Crystal & Space group & System & Functional & Remark & Result & measured \\
\hline
Pd2PtSn3Y3 & No. 189 & (10-10)-oriented surface, 6.4 Å slab & r2SCAN+SOC & - & WF 3.2 eV & - \\
Co7Nb3Ta3 & No. 160 & W on the Ta site (W_Ta) (16-fold site), site fraction 1/12 & r²SCAN & - & substitution energy 0.6 eV & - \\
NbPt2 & Immm & Au substituting for Pt, 1 in 18 & optPBE-vdW & - & substitution energy 0.8 eV & - \\
AuPd5 & No. 12 & - & PBEsol & - & calculated band gap 0.0 eV & - \\
Ni2PbPtO6 & R3 & neutral Li interstitial, 40-atom cell, from the pure elements & r²SCAN & - & energy of formation -2.0 eV & - \\
Cs2S3TeY2 & No. 156 & - & PBEsol & - & average electron effective mass 0.48 m0 & - \\
NbMo2Se6 & Cm & - & TM & doubtful: it includes the strain energy of another functional's geometry & formation enthalpy -0.8 eV/atom & - \\
GeO8Zr3 & No. 121 & Li on the Ge site (Li_Ge), site fraction 1/4 & GAM & - & total spin moment m_s of the cell 3 Bohr magnetons; maximum local spin moment 0.409 Bohr magnetons & - \\
CoGaMnRu & No. 216 & (110)-oriented surface, 8.2 Å slab & HSE06 & doubtful: it includes the strain energy of another functional's geometry & surface energy 1.4 J m-2 & - \\
Ge4C & C2/m & (110) surface, 10.8 Å film & PBEsol & - & mean nearest-neighbor separation 2.073 Å; separation of the film's two opposite outermost atomic planes 9.966 Å; shortest interatomic distance d_min 1.892 Å & - \\
Bi2Se3 & No. 11 & - & optB86b-vdW & doubtful: it includes the strain energy of another functional's geometry & formation enthalpy -0.4 eV/atom & Bi2Se3 (R-3m): formation enthalpy -33.5 kcal/mol (298 K, high-temperature calorimetry) \\
CaCu5-type Fe5Y & No. 191 & - & r²SCAN & - & density of states within about 0.4 eV of the Fermi energy 0.754 states/eV per atom; spin polarization near E_F -61.36 %; maximum local spin moment 2.779 Bohr magnetons & - \\
ordered In0.5Ga0.5S & No. 140 & - & PBEsol & - & reflectivity R(λ = 589 nm) 27.53 %; optical constant n at 589 nm 3.167; optical constant n at 193 nm 1.790; optical constant k at λ = 193 nm 1.981 & - \\
CuNaTe3Zr & No. 62 & (100)-oriented surface, 22.1 Å slab & r²SCAN & - & electron affinity (EA) 3.5 eV & - \\
TiRu2Al & P4/mmm & (110) surface, 4.3 Å film & LDA & - & density of states within about 0.2 eV of the Fermi energy 1.244 states/eV per atom & - \\
rutile-type O2Si & - & Se on the Si site (Se_Si), 12.5% Se-doped & HSE06 & - & calculated largest gap near E_F 4.292 eV; calculated energy of the lowest unoccupied state relative to the highest occupied state 4.292 eV & undoped O2Si (P42/mnm): optical gap 8.75 eV (single crystal, 290 K, optical absorption threshold) \\
ZnCd3Se4 & P-43m & V substituting for Zn, 1 in 4 & r²SCAN & - & substitution energy 0.9 eV & - \\
Pd5Rh & No. 123 & - & AM05 & - & density of states within about 0.2 eV of the Fermi energy 2.029 states/eV per atom & - \\
BaCa4Mg & No. 123 & Pb on the Mg site (Pb_Mg), site fraction 1/4 & r2SCAN-L & - & density of states within about 0.4 eV of the Fermi energy 1.118 states/eV per atom & - \\
Cu2In2NiRhZr2 & No. 115 & neutral vacant Zr site (Va_Zr), 32-atom host supercell & r2SCAN+rVV10 & - & density of states within about 0.4 eV of the Fermi energy 0.585 states/eV per atom & - \\
Cu2MgSc & No. 225 & (110)-oriented surface, 8.9 Å slab & HSE06 & - & calculated band gap 0.0 eV & - \\
Pb3Se3SnTe & No. 38 & Na on the Pb site (Na_Pb) (next to 4 Se and 2 Te), site fraction 1/12 & r2SCAN+SOC & doubtful: it includes the strain energy of another functional's geometry & substitution energy -1.0 eV & - \\
CMoV & No. 156 & neutral vacant Mo site (Va_Mo), 27-atom host supercell, chemical potentials taken from the elemental phases & HSE06 & doubtful: it includes the strain energy of another functional's geometry & energy of formation 3.7 eV & - \\
Cd3SSe3Zn & No. 6 & neutral Zn on the Cd site (Zn_Cd) (site 3 of 3), 32-atom host supercell & HSE06 & - & mean radial displacement of the defect's first coordination shell (positive outward) -0.149 Å; largest displacement of a host atom 0.156 Å & - \\